Compound, Space group, Case, Functional, Remark, Result, observed
NaSbO₃, "Cmcm, #63", -, r²SCAN, doubtful, direction-averaged hole mass m_h (harmonic mean) 1.429 m_e, -
ZnMgSSe, "Pmm2, #25", -1% [001] uniaxial strain, GGA-PBE, -, maximum distance from Mg to its first-shell neighbors 2.561 Å; average lateral strain 0.384 %, -
intermetallic AgCuAl₃, "P2/m, #10", -, PET-OMat-S (machine-learned potential), -, K_0 84 GPa, -
MoWO5, I4mm, -, SCAN, -, density of states within about 0.2 eV of the Fermi energy 0.381 states/eV per atom, -
SnTi3C2Ge2, P3m1, -, SCAN, -, density of states within about 0.2 eV of the Fermi energy 0.422 states/eV per atom, -
GaScO3, R32, -, GGA-PBEsol, without LO-TO splitting, highest Γ-point phonon frequency 645 cm⁻¹, -
ZrAgGe (zirconium silver germanide), "I4/mmm, #139", "+1% strain along [110], no Poisson relaxation", PET-MAD-S 1.6 (machine-learned potential), -, E(ε) − E(0) 1.541 meV atom⁻¹; σ_uniaxial (tensile > 0) 2.609 GPa, -
TiNiAl2, Pmc21, -, GGA-PBEsol, -, volume per atom 14 Å3/atom, -
intermetallic Zn₂Pd₃, "Fmmm, #69", -, PET-OMAD-S (machine-learned potential), -, ΔH_f -0.5 eV/atom, -
intermetallic NbMoRh₆, "P6̄m2, #187", -, WC, -, density of states within about 0.2 eV of the Fermi energy 0.724 states/eV per atom, -
GaBAsSb, "P3m1, #156", -, DFT-LDA, doubtful: the cell is unstable against strain in DFT, C11 135.2 GPa; C12 70.00 GPa; C13 44.44 GPa; C33 76.53 GPa; C44 -19.85 GPa, -
CuNiRh2F12, P-1, -, r²SCAN, doubtful: it includes the strain energy of another functional's geometry, ΔH_f -1.8 eV/atom, -
Cu2H2OS, Pm, -1.6% biaxial strain in the (001) plane, HSEsol, -, calculated direct band gap 1.338 eV, -
YLaAl2O6, P21/c, on the lattice of YLuAl2O6, r²SCAN, -, electron effective mass m* 0.55 m_e, -
cubic GaSb, -, -, PBE+D3(BJ), -, Hill-averaged shear modulus G_H 30.57 GPa; E_VRH 76.55 GPa; C11 79.70 GPa; C12 37.31 GPa; C44 39.08 GPa; Poisson's ratio (Voigt–Reuss–Hill average) 0.252, "shear modulus = 34.2 GPa (isotropic average of measured elastic constants), Young's modulus = 76 GPa (sphalerite), C11 = 88.5 GPa (cubic, 298 K), C12 = 40.2 GPa (zincblende, 300 K), C44 = 44.8 GPa (single crystal, 298 K, adiabatic), Poisson's ratio = 0.31 (zincblende)"
RbLiS₂ (rubidium lithium sulfide), "P3m1, #156", -, GGA-PBEsol, -, crystallographic density D_x 2.494 g cm⁻³; mean NN distance 2.599 Å; a-axis length 4.779 Å; c-axis lattice parameter 10.54 Å; average Rb-site bond length (6 nearest neighbors) 3.157 Å, -
zinc-blende CdTe, "F4̄3m, #216", ε_biax = -3% in the (001) plane, Stillinger-Weber (force field), -, E(ε) − E(0) 12.65 meV atom⁻¹; mean in-plane stress σ_∥ (positive = tensile) -2.039 GPa, -
Cu, "Fm3̄m, #225", -, GFN1-xTB (tight binding), -, Hill-averaged shear modulus G_H 18.21 GPa; E_VRH 50.42 GPa; C11 88.00 GPa; C12 64.59 GPa; C44 24.51 GPa; Poisson's ratio (Voigt–Reuss–Hill average) 0.384, "shear modulus = 45.5 GPa (polycrystal, 293 K), Young's modulus = 120 GPa (293 K, soft), C11 = 168.4 GPa (cubic, single crystal, 298 K), C12 = 122 GPa, C44 = 75.6 GPa (fcc, single crystal, 298 K), Poisson's ratio = 0.34 (fcc, 293 K)"
alpha2-AlTi₃, -, +1.2% [0001]/[11̄00] shear strain, MEAM (force field), -, lowest q = 0 optical phonon frequency ν_opt (minus sign if imaginary) 129.9 cm⁻¹, -
Ga3P2Sb, P2/m, -, DFT-LDA, -, density of states within about 0.4 eV of the Fermi energy 0.477 states/eV per atom, -
MoHfCN, "P3m1, #156", -, SevenNet-l3i5 (machine-learned potential), -, volume per atom 11 Å3/atom, -
GeSb₂Te₄, "R3̄m, #166", ε_biax = -0.5% in the (0001) plane, GGA-PBEsol, -, ε_⊥ (normal to the (0001) plane) 0.598 %, -
TiHf₂N₂O, "I4/mmm, #139", pressure: 16 GPa, r²SCAN, -, density of states within about 0.2 eV of the Fermi energy 0.427 states/eV per atom, -
diamond (C), -, ε_biax = +3% in the (110) plane, GGA-PBE, -, lowest q = 0 optical phonon frequency ν_opt (minus sign if imaginary) 1183 cm⁻¹, -